At the DFT-r2SCAN level, AgCuS (Cmcm) (-3.6% biaxial strain in the (010) plane) (remark: doubtful: so small a gap may close between the k-points) shows a theoretical band gap of 0.0 eV. In the lab, unstrained AgCuS (room-temperature orthorhombic (beta), Cmc21) shows a band gap of 0.9 eV (optical diffuse reflectance). According to HSE06@PBE, Ba2Hf7O16 (#148) has a theoretical band gap of 5.8 eV. According to PBE0@PBE, Mg2Cd3SeTe4 (Cm) (+1.5% uniaxial strain along [010]) has a theoretical band gap of 2.5 eV. According to DFT-HSE06, GeSiC2 (P3m1) (+3.6% biaxial strain in the (11-20) plane) has a theoretical band gap of 2.7 eV. At the DFT (LDA) level, ScBi2FeO6 (R3) (remark: not the ground state) shows a theoretical band gap of 1.0 eV. At the LAK level, alpha-cristobalite germanium dioxide (under uniaxial strain of +1% in the [110] direction) (remark: doubtful: the cell may not be fully relaxed) shows a theoretical band gap of 4.1 eV. When unstrained GeO2 (rutile, P42/mnm) is measured, the band gap is 4.68 eV (10 K, optical absorption). At the DFT-r2SCAN level, HfZrVN3 (P3m1) (-2.4% biaxial strain in the (0001) plane, other dimensions held) (remark: doubtful) shows a theoretical band gap of 0.0 eV. According to DFT (LDA), CdI2-type magnesium chloride has a theoretical band gap of 5.4 eV. In the lab, MgCl2 (R-3m) shows a band gap of 9.2 eV. At the HSE06@PBE level, rock-salt lithium fluoride ((001) biaxial strain, ε = -0.5%) shows a theoretical band gap of 11.1 eV. Experimentally, unstrained LiF (NaCl structure, Fm-3m) has a band gap of 13.6 eV. According to MS2, wurtzite zinc oxide ((0001) biaxial strain, ε = -1.5%) has a theoretical band gap of 0.7 eV. When unstrained ZnO (P63mc) is measured, the band gap is 3.37 eV (300 K). According to DFT-r2SCAN, RuPtCu2Al8 (#21) ((001) biaxial strain, ε = -1.5%) has a theoretical band gap of 0.0 eV. According to optB88-vdW, Nb2MoRu9 (#123) has a theoretical band gap of 0.0 eV.